DFT results

Compound & Space group & Method & Remark & Mean atomic volume [Å^3/atom] & measured \\
\hline
MgNb$_2$S$_4$ & Pnnm & MACE-MPA-0 (machine-learned potential) & - & 18.0 & - \\
Al$_4$CuRu & P4/nbm & PET-OMAD-S (machine-learned potential) & - & 15.1 & - \\
Co$_2$Fe$_3$Pt$_5$ & P2/m & r2SCAN & - & 13.7 & - \\
IrNbTa$_2$W & Fmm2 & PBEsol & doubtful: it relaxed to a cell whose proportions differ from the given one's by over 8% & 16.5 & - \\
hexagonal niobium disilicide & - & MACE-MPA-0 (machine-learned potential) & - & 14.7 & volume = 14.60 Å³/atom (diffraction) \\
CrHfN$_4$Ti$_3$ & Cm & SevenNet-l3i5 (machine-learned potential) & - & 10.8 & - \\
Br$_3$ClLi$_8$O$_2$ & Amm2 & r2SCAN & - & 14.5 & - \\
GeTe2 & I-42d & LDA & - & 31.0 & - \\
Pb6S2Te3Se & C2 & r2SCAN & - & 31.2 & - \\
SiSn & P2$_1$ & PBEsol & - & 23.5 & - \\
Al$_4$AsGaP$_4$ & Imm2 & HSE06 & - & 20.9 & - \\
AuCl$_6$Cs$_2$Cu & I4/mmm & PBEsol & - & 27.1 & - \\
AuSbSrTe$_3$ & P2$_1$/m & MACE-MPA-0 (machine-learned potential) & - & 32.7 & - \\
MgSrZn$_2$ & R$\bar{3}$m & MACE-MPA-0 (machine-learned potential) & - & 26.0 & - \\
Ag$_2$Pt$_6$Zn & Fmmm & PBEsol & - & 15.1 & - \\
MoNi$_4$V$_8$W$_3$ & I4/mmm & r2SCAN & - & 13.2 & - \\
In$_3$La$_3$Rh$_2$ & C2/m & PET-OMAD-S (machine-learned potential) & - & 25.1 & - \\
Ag$_3$Br$_2$Cl$_2$ & P$\bar{1}$ & r2SCAN & - & 24.6 & - \\
N$_8$TiV$_3$Zr$_2$ & Cm & PET-OMat-S (machine-learned potential) & - & 10.0 & - \\
AlBNSb & P3m1 & vdW-DF3-opt2 & - & 14.6 & - \\
AlNi$_2$Ti$_2$ & P4/mbm & r2SCAN & - & 13.8 & - \\
SrMgZn2Si2 & C2/m & PBEsol & - & 19.5 & - \\
CsKLi$_2$Se$_4$Ti & P2 & PBEsol & - & 28.2 & - \\
AgCuPt$_8$ & P4/m & HSE06 & - & 15.1 & - \\
Ba$_3$Bi$_2$ & P$\bar{3}$m1 & MACE-MPA-0 (machine-learned potential) & - & 48.1 & - \\
Zn2SnSe2S2 & P2 & HSE06 & - & 24.2 & - \\
GeSi3 & I-42d & PET-OMat-S (machine-learned potential) & - & 21.1 & - \\
Cu$_2$HgSSe$_3$Sn & Cm & r2SCAN & - & 23.8 & - \\
FeTaTe$_2$ & P3m1 & r2SCAN+D3(BJ) & - & 24.2 & - \\
Co2Pt3NiCu2 & P-1 & EAM (force field) & - & 12.3 & - \\
Br$_3$Cl$_3$PtRa & Cm & PET-MAD-S 1.6 (machine-learned potential) & - & 30.1 & - \\
B1 silver(I) fluoride & - & r2SCAN & - & 14.9 & volume = 14.89 Å³/atom (diffraction) \\